Computed values

| formula | symmetry | case | theory | remark | result | measured |
|---|---|---|---|---|---|---|
| Hf2Ta2WRu | P4/mmm | 1 + 1 superlattice | OFR2 | - | calculated E<sub>gap</sub> 0.00 eV | - |
| Y<sub>2</sub>PdAl intermetallic | Amm2, orthorhombic | - | WC | - | calculated E<sub>gap</sub> 0.00 eV | - |
| Nb<sub>3</sub>Ti<sub>2</sub>Mo<sub>2</sub> intermetallic | R-3m, rhombohedral | - | DFT-PBEsol | - | D(E) averaged from about 0.4 eV below to about 0.4 eV above E<sub>F</sub> 1.181 states/eV per atom | - |
| CaCuBi | F-43m | - | r2SCAN+D4 | - | V/N 24.2 Å^3/atom | - |
| Ni<sub>4</sub>BC | P-3m1, trigonal | 2 + 2 superlattice | v2-sregTM | - | D(E) averaged from about 0.4 eV below to about 0.4 eV above E<sub>F</sub> 0.466 states/eV per atom | - |
| TaAg intermetallic | Cmme, orthorhombic | - | rVV10 | - | D(E) averaged from about 0.4 eV below to about 0.4 eV above E<sub>F</sub> 0.708 states/eV per atom | - |
| TaNbTe4 | P3m1 | 2 + 2 superlattice | rev-vdW-DF2 | doubtful: it includes the strain energy of another functional's geometry | formation energy per atom -0.34 eV per atom | - |
| hexagonal FeGe | - | - | optB86b-vdW | - | D(E) averaged from about 0.4 eV below to about 0.4 eV above E<sub>F</sub> 0.898 states/eV per atom; spin polarization ratio near the Fermi energy -54.95 %; largest local magnetic moment (spin contribution) 1.334 μB | ordered moment = 1.5 μB (B35-type hexagonal kagome (CoSn type), single crystal, for Fe, neutron scattering) |
| manganese chromium boride (MnCrB<sub>2</sub>) | I-4m2, tetragonal | 1 + 1 superlattice | HSE12 | - | calculated E<sub>gap</sub> 0.00 eV | - |
| cesium lead arsenide (CsPbAs) | R3m, rhombohedral | - | PET-OMAD-S (machine-learned potential) | - | C44 13.87 GPa; Poisson's ratio from the Hill-averaged bulk and shear moduli 0.276; longitudinal sound speed in the polycrystalline material 2.493 km/s; S-wave velocity of the polycrystalline material 1.387 km/s; θ<sub>D</sub>^el 138.8 K | - |
| manganese iron germanide (MnFe<sub>2</sub>Ge) | P4/mmm, tetragonal | - | WC | - | net magnetization 1.49 Bohr magnetons per atom | MnFe2Ge (hexagonal DO19, P63/mmc): saturation moment per atom = 1.212 μB (5 K, vibrating sample magnetometry) |
| ordered HfTa<sub>0.5</sub>Nb<sub>0.5</sub>Mn<sub>2</sub> | P4/mmm, tetragonal | 1 + 1 superlattice | DFT-r2SCAN | - | crystal density 11.91 g/cm3; nearest-neighbor distance averaged over all atoms 2.659 Å; lattice constant a 3.091 Å; lattice parameter c 12.41 Å; mean bond length at the Ta site for 8-fold coordination 2.641 Å; mean bond length at the Nb site for 8-fold coordination 2.640 Å | - |